Simulation summary

According to r2SCAN+rVV10, AlSnTaO6 (No. 18) has an enthalpy of formation of -2.79 eV/atom. At the DFT-r2SCAN level, the (131) surface of YMgCu4 (No. 65) shows a specific surface energy of 1.33 J/m^2. According to r2SCAN+rVV10, GaSnTaS5 (No. 1) has a mass density of 4.96 g/cm^3, an energy relative to the most stable decomposition products of 64 meV/atom, a cohesive energy of the solid of 4.59 eV/atom and a DOS at E_F of 0.19 per eV per atom. At the r2SCAN+rVV10 level, LaBiZnO4 (No. 15) shows a volume per atom of 15.9 A^3/atom. At the DFT-r2SCAN level, Ba7Ir6O19 (No. 12) shows a volume per atom of 14.5 A^3/atom. In the lab, it shows a volume of 14.58 Å³/atom (diffraction). At the DFT-PBEsol level, Mn3Al2C (P4132) shows a mass density of 5.94 g/cm^3 and a DOS at E_F of 0.55 per eV per atom. At the DFT-r2SCAN level, RbK5Si6B18 (No. 156) shows a bulk modulus K of 98 GPa. At the DFT-r2SCAN level, MnCoPtSi (No. 216) shows a total magnetic moment per atom of 1.50 μB per atom. According to DFT-r2SCAN, CaCl2F8 (No. 124) has a volume per atom of 15.7 A^3/atom. According to r2SCAN+rVV10, Ni2ZrTe3 (P21/m) has a theoretical band gap E_g of 0.00 eV. According to r2SCAN+rVV10, HfZrSnO5 (No. 14) has a mass density of 7.48 g/cm^3. According to r2SCAN+U, LiCa2CuNi6O16 (No. 1) has an enthalpy of formation of -1.23 eV/atom. At the r2SCAN+rVV10 level, Sn2SiO6 (P21) shows a mass density of 5.62 g/cm^3, an energy relative to the most stable decomposition products of 45 meV/atom and a cohesive energy of the solid of 5.48 eV/atom. At the r2SCAN+rVV10 level, CrNbRuSe6 (No. 7) shows a mass density of 6.46 g/cm^3, an energy relative to the most stable decomposition products of 56 meV/atom and a cohesive energy of the solid of 4.42 eV/atom. At the DFT-r2SCAN level, LiMn2Pd3 (No. 12) shows a volume per atom of 14.4 A^3/atom. According to r2SCAN+U, KCo3O4 (No. 152) has a total magnetic moment per atom of 0.25 μB per atom. According to r2SCAN+U, CaLaNiFeO6 (No. 7) has an enthalpy of formation of -2.36 eV/atom. At the r2SCAN+rVV10 level, In5As4P (I-4) shows a mass density of 5.45 g/cm^3, an energy relative to the most stable decomposition products of 1 meV/atom and a cohesive energy of the solid of 3.26 eV/atom. According to DFT-r2SCAN, Li3NbO3 (C2/m) has a volume per atom of 9.6 A^3/atom. According to DFT-r2SCAN, Sc4FeRh3 (No. 229) (remark: the magnetic order is undecided) has a largest local moment of 2.26 Bohr magnetons, a magnetization of 0.00 T and a spin polarization ratio at the Fermi energy (absolute value) of 0.00 %. According to DFT-r2SCAN, Sc2Ag3Sb3 (No. 161) has a total magnetic moment per atom of 0.00 μB per atom. At the r2SCAN+rVV10 level, GaSe (P42/ncm) shows a total magnetic moment per atom of 0.00 μB per atom. According to DFT-r2SCAN, Ta37Ni26Ga15 (No. 12) (treated as non-magnetic) has a volume per atom of 14.4 A^3/atom. According to DFT-r2SCAN, Ca4MgNiSi2 (No. 140) has an excess of the DOS just below E_F over the DOS just above E_F of -52 % and an electronic density of states N(E) just above or just below E_F, whichever is smaller of 0.11 per eV per atom. According to DFT-r2SCAN, Y3Co13B2 (No. 191) has a mass density of 7.60 g/cm^3, an energy relative to the most stable decomposition products of 52 meV/atom, a cohesive energy of the solid of 4.95 eV/atom and a DOS at E_F of 0.91 per eV per atom. At the DFT-r2SCAN level, Ca3SiSe5 (No. 2) shows an enthalpy of formation of -1.62 eV/atom. At the DFT-HSE06 level, NaTcO(AsO4) (No. 15) shows a theoretical band gap E_g of 2.57 eV. According to DFT-r2SCAN, the (201) surface of Mn3IrSi (No. 198) has a specific surface energy of 1.94 J/m^2. At the the RPA on the volume (on r2SCAN's orbitals) level, Mg3Si9B36C (No. 160) shows a volume in the random-phase approximation of 9.82 A^3/atom. At the DFT-r2SCAN level, MgAl2SiN4 (No. 31) shows a mass density of 3.21 g/cm^3, an energy relative to the most stable decomposition products of 4 meV/atom and a cohesive energy of the solid of 5.59 eV/atom. According to DFT-r2SCAN, Sr3BiO5 (No. 11) has a volume per atom of 17.2 A^3/atom. At the r2SCAN+rVV10 level, AgAuRu2Se5 (No. 29) shows a total magnetic moment per atom of 0.00 μB per atom.